Cu1 Sc1 Te2 [I-42d] / HISS / volume per atom 30.8 Å³/atom
Cl4 K2 Te1 [I4/mmm] / BEEF-vdW / volume per atom 33.6 Å³/atom
scandium niobate (ScNbO4) [Cmc2_1], +1.6% biaxial strain in the (001) plane / HSE06 / volume per atom 12.9 Å³/atom
hcp Al [P63/mmc], +0.8% uniaxial strain along [0001] / SevenNet-0 (machine-learned potential) / volume per atom 16.5 Å³/atom; vs lab value: unstrained Al (Fm-3m): volume 16.41 Å³/atom (diffraction)
Br1 Ca1 N1 Sr1 [P-3m1] / r²SCAN / volume per atom 22.4 Å³/atom
Cd1 Mg1 S4 Zn2 [Cm], +2.4% biaxial strain in the (001) plane / PET-OMat-S (machine-learned potential) / volume per atom 22.8 Å³/atom
ZrInZn2 [I-4m2] / WC / volume per atom 18.2 Å³/atom
Ge1 Pt1 Si1 Zr1 [Pmn2_1] / WC / volume per atom 16.8 Å³/atom
S2 Se4 Si1 Sn2 [P3m1], at 1 GPa / rVV10 / volume per atom 23.6 Å³/atom
In3 La1 Pt1 [I4mm], +1% biaxial strain in the (001) plane / HISS / volume per atom 24.9 Å³/atom
Ni1 Pt7 [Fm-3m] / HSE06 / volume per atom 14.8 Å³/atom
Sb2 Sc3 Se1 [Immm] / HSEsol / volume per atom 22.9 Å³/atom
Cd1 Hg2 Se5 Zn2 [I-4m2], +2% biaxial strain in the (001) plane / PET-OMat-S (machine-learned potential) / volume per atom 28.0 Å³/atom
C2 Nb1 W1 [P31m] / r²SCAN / volume per atom 11.6 Å³/atom
Ru1 Zr2 [P-3m1] / HSE06 / volume per atom 18.6 Å³/atom
C3 Pb7 [Imm2] / r²SCAN / volume per atom 26.2 Å³/atom
Au2 Cu1 Sn1 [R3m], -1.5% biaxial strain in the (10-10) plane / r²SCAN+D3(BJ)-ATM / volume per atom 18.7 Å³/atom
α-germanium telluride, +0.5% biaxial strain in the (0001) plane / PBEsol / volume per atom 26.3 Å³/atom; vs lab value: unstrained GeTe (Fm-3m): volume 26.81 Å³/atom (diffraction)
Cl2 Te2 Zr1 [C2/m] / rVV10 / volume per atom 28.5 Å³/atom
BaLu2Se4 [Fd-3m] / r²SCAN / volume per atom 32.6 Å³/atom; vs lab value: BaLu2Se4 (Pnma): volume 27.54 Å³/atom (293 K, diffraction)
Mg1 N1 O1 Sc1 [P4/mmm], +2.4% uniaxial strain along [001] / WC / volume per atom 10.7 Å³/atom
As1 K1 Na2 S4 [I-42m] / r²SCAN+rVV10 / volume per atom 25.3 Å³/atom
Al1 Mo1 V4 [P4/mmm], at 2 GPa / HISS / volume per atom 13.5 Å³/atom
Hf1 Se4 Sn1 [P2/m] / rVV10 / volume per atom 26.7 Å³/atom